As$_{2}$GaIn$_{2}$P (I$\bar{4}$m2) by GGA-PBEsol => Voigt–Reuss–Hill shear modulus 32.56 GPa, polycrystalline Young's modulus (Hill) 83.30 GPa, C$_{11}$ 112.3 GPa, C$_{12}$ 27.12 GPa, C$_{13}$ 48.51 GPa, C$_{33}$ 93.25 GPa
C$_{2}$H$_{7}$N$_{3}$O$_{2}$ (P$\bar{1}$), 1 GPa by r2SCAN+D3(BJ) => lattice parameter b 6.230 angstrom, ρ$_{calc}$ 1.697 g/cm^3, average distance from each atom to its closest neighbor 1.126 angstrom, shortest N–X distance (X in the first shell) 1.028 angstrom, d$_{max}$ from N to its first coordination shell 1.450 angstrom, volume change -3.923 %; vs lab value: C2H7N3O2 (P-1): a = 4.345, b = 6.295, c = 8.543 Å (single crystal, 293 K, single-crystal X-ray diffraction, on the paper's own axes)
zinc blende BeTe, +2.4% strain applied along the [110] axis by GGA-PBEsol => conduction-band effective mass 0.35 m0
Ta8Ge (I4/mmm), on the lattice of Ta8Sn by HISS => density of electronic states g(E) within roughly 0.2 eV on either side of the Fermi level 0.616 states/eV per atom
V$_{5}$Tl intermetallic (Cmmm) by HSE => theoretical band gap E$_{g}$ 0.00 eV
Hg$_{3}$Se$_{2}$Sn$_{2}$Te$_{3}$ (C2/m) by r²SCAN => V/N 27.8 Å³/atom
tetragonal SrSnO3 (I4/mcm), +3% biaxial strain in the (001) plane by r²SCAN => conduction-band effective mass 0.28 m0
Mo$_{4}$IrRhNi$_{2}$ intermetallic (P4/mmm) by r²SCAN => V/N 13.8 Å³/atom
lead tin sulfide Pb$_{2}$SnS$_{3}$ (Amm2), -1.5% strain applied along the [001] axis by PBEsol0 => theoretical band gap E$_{g}$ 1.71 eV
CO$_{2}$ (P4$_{2}$/mnm), 1.5 GPa by PBEsol+D3 => lowest zone-center optical phonon frequency (negative if imaginary) 120.6 cm^-1
GaAl2N2As (P3m1), +1.5% biaxial strain in the (10-10) plane by GGA-PBEsol => density of electronic states g(E) within roughly 0.4 eV on either side of the Fermi level 0.165 states/eV per atom, strain energy E$_{s}$ 4.946 meV/atom, average in-plane stress (tensile positive) 3.656 GPa
IrCo$_{3}$Ag intermetallic (R3m) by SevenNet-l3i5 (machine-learned potential) => V/N 13.3 Å³/atom
Co$_{2}$TaAl intermetallic (P4/mmm) by mBEEF => E$_{form}$ -0.41 eV per atom
Hf$_{2}$Mn intermetallic (I4/mmm) by rMS-RPBEl => V/N 17.6 Å³/atom
delta-NbNi$_{3}$, -3% strain applied along the [100] axis by r2SCAN+rVV10 => V/N 11.8 Å³/atom; vs lab value: unstrained NbNi3 (Pmmn): volume 12.44 Å³/atom (diffraction)
HfIrGa$_{5}$ intermetallic (P4/mmm) by GGA-PBEsol => E$_{form}$ -0.43 eV per atom
BaFGaO$_{4}$Sr$_{2}$ (I4/mcm) by SevenNet-l3i5+D3(BJ) (machine-learned potential) => E$_{form}$ -2.89 eV per atom
Al$_{2}$S$_{2}$Se$_{3}$ (Cm), with the lattice vectors of Ga$_{2}$Se$_{3}$S$_{2}$ by mTASK => orientationally averaged effective hole mass (harmonic average) 1.535 m0
Cu$_{4}$F$_{3}$H (Pm$\bar{3}$m) by evGW0@PBEsol => theoretical E$_{g}$ (direct) 0.524 eV
Cu2MnSiSe4 (I-42m) by MACE-MPA-0 (machine-learned potential) => incompressibility 59 GPa
CsNaZn3O4 (Cm) by GGA-PBEsol => V/N 14.1 Å³/atom
C$_{21}$H$_{12}$OSe$_{2}$ (P2/c) by HSE06+D3(BJ) (remark: doubtful: the cells may differ in a second way, such as a distortion that only some of them made, so their differences needn't come from the stated change) => theoretical E$_{g}$ (direct) 1.786 eV
BaSnCl4 (P4/mmm) by GGA-PBEsol => conduction-band effective mass 0.44 m0
B1 BeO by GGA-PBEsol => ε$_{∞}$ (isotropic average) 3.695, zero-frequency electronic refractive index (directional average) 1.922, refractive index difference n$_{e}$ − n$_{o}$ 0.000; vs lab value: BeO (P63mc): size of the birefringence 0.014 (single crystal); BeO (bromellite (wurtzite type), P63mc): refractive index 1.719 (at 589 nm); BeO (wurtzite, P63mc): electronic permittivity 2.95